First-principles data

formula; space group; case; method; remark; result; measured
GeSc2Se2Te2; R3m; -; PET-MAD-S 1.6 (machine-learned potential); without LO-TO splitting; highest phonon wavenumber at q = 0 (without LO–TO splitting) 259 1/cm; -
cubic NiFe3P; Pm-3m; -; r2SCAN meta-GGA; -; "density of states at the Fermi level 1.118 states/eV per atom; spin polarization near the Fermi level -71.29 %; largest local magnetic moment (spin contribution) 2.553 μB"; -
rhombohedral ordered In0.5Ga1.5O3; R3; -; HSE06@PBE; -; theoretical bandgap 3.43 eV; In0.5Ga1.5O3 (alloy, monoclinic beta-Ga2O3 type (dominant), C2/m): band gap 4.55 eV (film)
orthorhombic TiGeSi; Fdd2; +1.6% biaxial strain in (001), no Poisson relaxation; DFT (PBE); -; theoretical bandgap 0.00 eV; -
monoclinic W2HfO6; C2; -; DFT-LDA; -; theoretical direct gap Eg,dir 0.530 eV; -
calcite-type indium orthoborate; -; (10-10) plane strained biaxially by -3%; r2SCAN meta-GGA; -; "cell length c 15.05 Å; density 5.670 g/cm3; mean nearest-neighbor separation 1.523 Å; smallest first-neighbour distance of oxygen 1.369 Å; longest O bond length in the first coordination shell 1.376 Å; strain component in the direction normal to (10-10) 2.609 %"; unstrained InBO3 (R-3c): a = 4.822, c = 15.438 Å (296 K, diffraction)
monoclinic In4Ag6AuPd; Cm; -; r2SCAN meta-GGA; -; DOS within ~0.4 eV of EF 0.286 states/eV per atom; -
rhombohedral ordered ScIn1.5Ga1.5O6; R3; -; DFT (PBEsol); -; "density 6.143 g/cm3; mean nearest-neighbor separation 2.005 Å; length of lattice vector a 5.284 Å; cell length c 28.02 Å; mean bond length between the Ga site and its 6 nearest neighbours 2.036 Å"; -
SrHF; F-43m; +0.75% biaxial strain in the (001) plane; GW (G₀W₀@PBE); -; theoretical direct gap Eg,dir 7.591 eV; -
HfSSe; P3m1; -; PET-MAD-S 1.6+D3(BJ) (machine-learned potential); -; atomic volume 23.6 Å³/atom; -
carbon; -; 2D sheet, in-plane εxx = εyy = +1%; DFT (PBEsol); -; workfunction 4.39 eV; -
monoclinic NbTaAlYO8; P2; -; DFT (PBEsol); -; directionally averaged hole effective mass (harmonic mean) 2.132 m₀; -
trigonal AuGa3In2As6; P3m1; -; PET-OMAD-S (machine-learned potential); -; "VRH shear modulus G 19.24 GPa; Young's modulus E in the Hill approximation 52.24 GPa; C11 93.40 GPa; C12 42.53 GPa; C13 43.80 GPa; C33 105.8 GPa"; -
tetragonal TiPb9O11; P4; (001) plane strained biaxially by -2.25%; DFT-LDA; -; directionally averaged hole effective mass (harmonic mean) 1.702 m₀; -
monoclinic MnSb2Se4; C2/m; magnetic moments reversed on every other (001) plane; rVV10; -; magnetic moment per atom 0.00 μB per atom; -
Ni2ZnGe; Fm-3m; -; DFT (PBEsol); -; bulk modulus B0 176 GPa; -
ZnTlGaO4; R3m; -; DFT (PBE); -; ΔHf -1.27 eV per atom; -
monoclinic ordered W0.25Mo0.75N; P2/m; -; r2SCAN meta-GGA; -; "DOS within ~0.4 eV of EF 0.430 states/eV per atom; E − E(C2/m ordering) 2.234 meV per atom"; -
trigonal Bi2AsTe3; P-3m1; -; rev-vdW-DF2; doubtful: the k-mesh, or the interpolation on it, may be too coarse; DOS within ~0.2 eV of EF 0.793 states/eV per atom; -
orthorhombic lithium tantalate; Cmcm; -; DFT (PBEsol); -; atomic volume 14.0 Å³/atom; LiTaO3 (R3c): volume 10.57 Å³/atom (293 K, diffraction)
SiSn; Pmma; -; PW91; -; atomic volume 27.6 Å³/atom; -
rhombohedral Eu3GeO5; R3m; -; PBE+U; -; magnetic moment per atom 2.33 μB per atom; -
tetragonal Al6CuPt2; I4/mmm; (001) plane strained biaxially by +1.5%; EAM (force field); -; atomic volume 17.1 Å³/atom; -
InScSe2Te; -; 2D sheet; SevenNet-0 (machine-learned potential); -; softest optical mode frequency at q = 0 (negative if unstable) -25.40 1/cm; -